Computed values

formula & space group & system & theory & cell volume per atom [Å³/atom] & observed \\
\hline
Mg2Hg4Se5S & Cm & -0.75% biaxial strain in the (100) plane & r²SCAN & 27.6 & - \\
rhombohedral boron nitride & - & -1% axial strain in the [11$\bar{2}$0] direction & r2SCAN+rVV10 & 8.7 & unstrained BN (F-43m): volume 5.91 Å³/atom (diffraction) \\
CuAu-ordered AlGaAs$_2$ & - & -0.75% biaxial strain parallel to (100) & GFN1-xTB (tight binding) & 22.6 & - \\
Hf$_3$CuN$_4$ & Pm$\bar{3}$m, No. 221 & - & PBEsol & 11.0 & - \\
hexagonal lithium peroxide & P6$_3$/mmc, No. 194 & -0.8% biaxial strain parallel to (0001) & LDA & 7.6 & unstrained LiO (P63/mmc): volume 8.47 Å³/atom (diffraction) \\
BaLaCoSe4 & I4mm & - & mBEEF & 26.4 & - \\
Na2ZnSnSe4 & I-42m & - & PBEsol & 28.2 & - \\
Mo$_2$Ti$_2$C$_3$ & C2/m, No. 12 & +0.75% biaxial strain parallel to (001) & r²SCAN & 11.4 & - \\
Ag2ZnPbTe4 & I-42m & at 3 GPa & r²SCAN & 31.0 & - \\
Mo$_6$Ta$_4$TiZr & C2/m, No. 12 & - & r2SCAN+SOC & 16.8 & - \\
Mo$_2$NbTaP$_4$ & Pmm2, No. 25 & - & r²SCAN & 15.1 & - \\
alpha-molybdenum ditelluride & - & - & LDA & 24.0 & volume 24.96 Å³/atom (diffraction) \\
CuAu-ordered AIS & - & - & PBEsol+D3(BJ) & 23.1 & AgInS2 (R-3m): volume 19.76 Å³/atom (diffraction) \\
CuCdPt$_2$ & P4mm, No. 99 & - & rev-vdW-DF2 & 15.6 & - \\
SnPt$_2$SiS$_2$ & P2$_1$, No. 4 & - & PBEsol & 17.5 & - \\
ZrPd2Zn3 & P4mm & - & r²SCAN & 15.5 & - \\